DFT results

When ScGaO₃ (space group C2/m) is calculated with an optimally tuned hybrid with spin-orbit coupling, the computed band gap E_g is 6.28 eV.
We ran r2SCAN on BiO(PO₄) (space group P2₁2₁2₁) and found that its B_0 is 50 GPa.
We ran r2SCAN on Tl12As (space group Im-3) and found that its cell volume per atom is 30.2 A^3/atom.
When CsHg₂Br₅ (space group P2₁/m) is calculated with r2SCAN+rVV10 (remark: without LO-TO splitting), the top zone-centre optical mode is 247 1/cm.
We ran PBE0 on Ba₈In₈O₁₉ (space group Cm) and found that its net spin moment is 0.00 μB/atom.
We ran r2SCAN on the (112) surface of MnCoAl2 (space group I4/mmm) and found that its γ_surf is 1.71 J/m².
Experiment gives Mg2Si (Fm-3m) a highest zone-centre phonon of 267 cm⁻¹ (at 300 K). We ran r2SCANh on magnesium silicide (Mg₂Si) (space group Fm3̄m) (remark: without LO-TO splitting) and found that its top zone-centre optical mode is 286 1/cm.
We ran r2SCAN on zirconium monogermanide (ZrGe) (space group Pm3̄m) and found that its Fermi velocity (RMS average) is 3.97 10⁵ m/s, its plasma frequency ω_p along a is 5.49 eV, its b-axis plasma frequency is 5.49 eV and its ħω_p,c is 5.49 eV.
We ran r2SCAN on a (100)-oriented surface of Ca₃CdO₄ (space group Pm3̄m) and found that its γ_surf is 0.78 J/m².
When Nb₃Te₂ (space group I4/mmm) is calculated with r2SCAN, the modulus of rigidity (G) is 25 GPa and the Young's modulus is 65 GPa.
When β-gallium(II) sulfide (space group P6₃/mmc) is calculated with PBEsol, with the gap widened to HSE06's, the high-frequency dielectric constant with the band gap corrected to the HSE06 value is 5.9 and the ε_static (E_g widened to the HSE06 value) is 8.2.
When Rb₂CdO₂ (space group Pbcn) is calculated with r2SCAN, the modulus of rigidity (G) is 14 GPa and the Young's modulus is 38 GPa.
When the (11-1) surface of Bi3O5 (space group C2/m) is calculated with r2SCAN (remark: perhaps lowered by a distortion), the γ_surf is 0.37 J/m².
We ran r2SCAN+rVV10 on MgPdZn2 (space group Fm-3m) and found that its plasma frequency ω_p along a is 8.59 eV, its b-axis plasma frequency is 8.59 eV, its ħω_p,c is 8.59 eV and its largest principal value of the plasma frequency tensor is 8.59 eV.
When Pd2AuTe6 (space group P-31m) is calculated with rev-vdW-DF2, the crystallographic density D_x is 8.60 g/cm3, the energy relative to competing phases is 1 meV atom⁻¹ and the DOS at E_F is 0.59 per eV per atom.
We ran phonons alone in PBEsol, with the spins held in order, at 300 K on Mo₂MnB₂ (space group P4/mbm) and found that its electron mean free path due to electron-phonon scattering at 300 K is 5.4 nm and its resistivity due to electron-phonon scattering at 300 K is 38.89 μΩ cm.
When chalcopyrite copper gallium telluride (temperature: 600, bands: hse06, carriers: holes, doping: 19) is calculated with AMSET without the carriers' screening of phonons (r2SCAN's bands fitted to HSE06's, with spin-orbit coupling), the thermoelectric power from AMSET for 10¹⁹ holes/cm³ at 600 K is 350 μV/K, the AMSET power factor S²σ at optimal hole doping at 600 K is 29.7 μW/(cm K²), the p-type PF_max (AMSET, best axis, 600 K) is 30.3 μW/(cm K²), the best-to-worst-axis S²σ ratio at 600 K from AMSET, at the hole concentration that maximises the best-axis S²σ is 1.1 and the dimensionless figure of merit at 600 K, optimized over hole concentration, for an assumed phonon thermal conductivity is 0.97.
When the (332) surface of Hf2Si (space group I4/mcm) is calculated with r2SCAN+rVV10, the γ_surf is 2.59 J/m².
We ran G0W0@r2SCAN on MoPt (space group Pmma) and found that its excited-electron lifetime at 2 eV from one-shot GW is 6.5 fs, its λ_IMFP of electrons at an energy of 2 eV (G0W0) is 2.32 nm, its λ_IMFP of electrons at an energy of 5 eV (G0W0) is 1.4 nm, its G0W0 hole lifetime at 2 eV is 7.5 fs and its inelastic scattering length of holes at 2 eV in the G0W0 approximation is 3.3 nm.
When AcNi2Sn2 (space group Fddd) is calculated with r2SCAN, the net spin moment is 0.00 μB/atom.
When α-copper(II) iodate is calculated with r2SCAN+U with independent particles and r2SCAN+U's gap, the spread in the absorption edge across light polarizations is 0.11 eV, the independent-particle electronic dielectric constant is 4.72, the linear absorption coefficient at a wavelength of 589 nm is 0.00 per μm and the photovoltaic efficiency limit for an absorber thickness of 50 nm is 5.7 %.
We ran r2SCAN on LiMg₆ (space group P6₃/m) and found that its cell volume per atom is 22.1 A^3/atom.
We ran r2SCAN on Hf₄SbN₃ (space group P6₃/mmc) and found that its formation enthalpy is -1.47 eV per atom.
When BaLaCuS₃ (space group Pnma) is calculated with HSE06, the aa component of the lattice thermal conductivity tensor at 300 K (phonon Boltzmann equation, DFT-HSE06) is 1.71 W m⁻¹ K⁻¹, the b-axis lattice thermal conductivity at 300 K (HSE06, phonon BTE) is 2.28 W m⁻¹ K⁻¹, the lattice thermal cond. κ_latt ∥ c (T = 300 K, HSE06, Boltzmann eq.) is 1.61 W m⁻¹ K⁻¹, the phonon mean-free-path at a normalised accumulated thermal conductivity of 0.5 at 300 K (Peierls–Boltzmann equation, HSE06) is 25.3 nm, the κ_L,avg (300 K, isotopically pure, BTE, HSE06) is 1.87 W m⁻¹ K⁻¹ and the four-phonon scattering rate normalized to the total rate for heat-carrying phonons at 300 K (BTE at the HSE06 level) is 5.8 %.
We ran a fit to the RPA's screening (on r2SCAN's bands) on orthorhombic GeS (space group Pnma) and found that its screening parameter μ is 1.25 Å⁻¹.
When calcite-type vanadium borate (space group R3̄c) is calculated with r2SCAN+U with independent particles and r2SCAN+U's gap, where absorption reaches 1 per μm (remark: by direct transitions alone, 0.54 eV above the indirect gap), the E(α = 1 μm⁻¹) is 1.67 eV.
When Sc₇Ni₂Te₂ (space group Imm2) is calculated with r2SCAN+rVV10 (remark: the magnetic order is undecided), the maximum on-site magnetic moment is 0.09 μB, the saturation magnetization is 0.03 T, the modulus of the electron spin polarization P(E_F) is 8 % and the lowest energy among non-FM spin configurations, referenced to FM is 1 meV per magnetic atom.
As measured, ZnFe2O4 (Fd-3m) has a volume of 10.74 Å³/atom (diffraction). When zinc ferrite (ZnFe₂O₄) (space group Imma) is calculated with r2SCAN+U, the cell volume per atom is 10.6 A^3/atom.
When Mg₂Pd₃In₃ (space group P6₃/mcm) is calculated with MS2, the net spin moment is 0.00 μB/atom.
We ran r2SCAN on BaCrReO₆ (space group P312) and found that its crystallographic density D_x is 5.95 g/cm3, its energy relative to competing phases is 39 meV atom⁻¹ and its crystal binding energy relative to isolated atoms is 5.66 eV per atom.
We ran r2SCANh on Ag₂InGaO₄ (space group C2/m) and found that its formation enthalpy is -1.31 eV per atom.
When ZrIrAl₅ (space group P4/mmm) is calculated with r2SCAN, the crystallographic density D_x is 5.85 g/cm3, the energy relative to competing phases is 18 meV atom⁻¹ and the DOS at E_F is 0.31 per eV per atom.